Calculated properties

Within SevenNet-l3i5 (machine-learned potential), zincblende tin carbide is found to have an atomic volume of 16.5 Å3/atom. ordered PbS0.5Se0.5 in R-3m, No. 166 ((0001) plane strained biaxially by +1.5%) was studied in PBE, where its atomic volume equals 29.0 Å3/atom. Within PBE, TiPtSi in Pnma (remark: without LO-TO splitting) is found to have a top zone-centre optical mode of 433 1/cm. NbWS3Se in P3m1, No. 156 was studied in PBE+D3(BJ), where its compression modulus equals 59 GPa. Within PBE, Al2PAs in Cm is found to have an average distance from the Al site to its 4 nearest neighbors of 2.432 Å. Within r2SCAN+D3(BJ)-ATM, Ca3Cu2O4Cl2 in I4/mmm, No. 139 (+2.4% [001] uniaxial strain, lateral dimensions fixed) is found to have a theoretical band gap of 0.00 eV. In experiments on unstrained Ca3Cu2O4Cl2 (I4/mmm), the band gap is 1.4 eV (single crystal, 77 K, scanning tunnelling spectroscopy). Within PBEsol, ordered PbSe0.5Te0.5 in Cm, No. 8 (remark: doubtful) is found to have a harmonic average of the effective mass of holes over crystal directions of 0.121 m0. Within PET-OMat-S (machine-learned potential), LaRu3Pb2 in P6/mmm, No. 191 (pressure: 3 GPa) is found to have an atomic volume of 20.8 Å3/atom. cubic CaZrO3 in Pm-3m (at 2.5 GPa) was studied in PBEsol, where its theoretical band gap equals 3.30 eV. Within mBJ, Cd2ZnTe3 in Cm, No. 8 (+0.5% strain applied along the [001] axis) is found to have a theoretical band gap of 1.70 eV. Within r2SCAN, ordered Mg0.75Zn0.25Te in Cmmm, No. 65 (+3% strain applied along the [001] axis) is found to have an atomic volume of 26.5 Å3/atom. BaHfTi2O7 in Imma was studied in SevenNet-0 (machine-learned potential), where its atomic volume equals 12.6 Å3/atom. ordered TiSi0.75Ge0.25 in P2/m, No. 10 ((001) plane strained biaxially by +1.2%) was studied in PET-OMat-S (machine-learned potential), where its elastic strain energy equals 2.030 meV per atom and its average in-plane normal stress (+ tensile, − compressive) equals 1.726 GPa. Co3Ni4Cu in P2/m, No. 10 was studied in PBE, where its atomic volume equals 11.0 Å3/atom. Within PBE+D3(BJ), cubic cadmium sulfide in F-43m, No. 216 (remark: without LO-TO splitting) is found to have a top zone-centre optical mode of 233 1/cm. Experiment gives CdS (F-43m) a highest zone-centre phonon of 246 cm⁻¹ (film, 4.1 nm, 100 K, in situ resonant Raman). Within revPBE+D3, ordered Ge0.5Si0.5O2 in P21, No. 4 (remark: doubtful: it includes the strain energy of another functional's geometry) is found to have a formation energy per atom of -2.03 eV/atom.